First-principles data

Crystal	Symmetry	Case	Method	Remark	Result	observed
RbO2	-	(100) film, about 10 Å thick, with Cs for the outermost Rb	PBEsol	-	DOS near E_F (about ±0.2 eV) 1.915 states/eV per atom	-
manganese monogermanide	P6/mmm, #191	(10-10)-oriented surface, 15.9-Å-thick slab	r²SCAN+rVV10	-	magnetic moment per atom 1.3 Bohr magnetons per atom	-
Hf2ZrCo4Si4	Immm, #71	-	PBEsol	-	DOS near E_F (about ±0.4 eV) 0.668 states/eV per atom; Hf3Co4Si4–Zr3Co4Si4 mixing energy (Immm endmembers as reference) -14.85 meV atom⁻¹	-
2H-YCuO2	-	Ge atom occupying a Cu lattice site, 1/8 substitution	HSE06	doubtful	calculated largest eigenvalue gap in the neighborhood of the Fermi level 0.935 eV	undoped YCuO2 (phase not stated): optical gap = 3.5 eV
NdCuGa3	I4mm, #107	-	SOGGA	-	DOS near E_F (about ±0.2 eV) 1.253 states/eV per atom; degree of spin polarisation around E_F 74.98 %; max. atomic spin moment m_s 3.045 μB	ordered moment = 2.13 μB (single crystal, for Nd, 0.3 K, single-crystal neutron diffraction)
In3GaAl2Sb6	P2, #3	neutral Sb vacancy (next to 1 Al, 1 Ga and 2 In), simulation box of 24 atoms	r2SCAN	-	average outward relaxation of the first-neighbor shell around the defect -0.064 Å; largest atomic shift in the host crystal 0.693 Å	-
ScW	P4/nmm	(001) surface, 7.5 Å film	SOGGA	-	work function φ 3.0 eV	-
TiV3C2P2	P3m1, #156	neutral P vacancy (next to 3 Ti and 3 V), simulation box of 32 atoms	r²SCAN+D3(BJ)	-	DOS near E_F (about ±0.4 eV) 0.458 states/eV per atom	-
Cr2Mn	P-3m1, #164	(11-20)-oriented surface, 9.8-Å-thick slab	PBEsol	-	γ_surf 3.5 J/m^2	-
SrCaPt	F-43m, #216	neutral Ca vacancy, 48-atom supercell, referenced to the pure elements	LDA	doubtful: it includes the strain energy of another functional's geometry	E_f 1.3 eV	-
Y3RhNi	P21/m, #11	(110)-oriented surface, 13.7-Å-thick slab	r2SCAN	-	mean nearest-neighbor separation 2.699 Å; vertical distance between the film's topmost and bottommost nuclei 13.19 Å; minimum distance between any two atoms 2.273 Å	-
Rb2KAs	P63/mmc, #194	(0001)-oriented surface, 10.7-Å-thick slab	rMS-RPBEl	-	electron affinity 1.3 eV	-
CsRbTlBi	Imm2, #44	-	HISS	doubtful: the gap is so narrow that the bands may be inverted	direction-averaged hole mass m_h (harmonic mean) 0.637 mₑ	-
HfTa3C2	P63/mmc, #194	neutral Hf vacancy, 48-atom supercell, referenced to the pure elements	r2SCAN	-	E_f 3.1 eV	-
germania	I4/m, #87	vanadium atom occupying a Ge lattice site, dopant: V, 8.33%	r²SCAN50	doubtful	calculated largest eigenvalue gap in the neighborhood of the Fermi level 7.364 eV	undoped GeO2 (rutile, P42/mnm): band gap = 4.68 eV (10 K, optical absorption)
YInGeS4	P21, #4	-	PBEsol	-	lattice parameter a 6.408 Å; lattice parameter b 6.581 Å; lattice parameter c 8.316 Å	-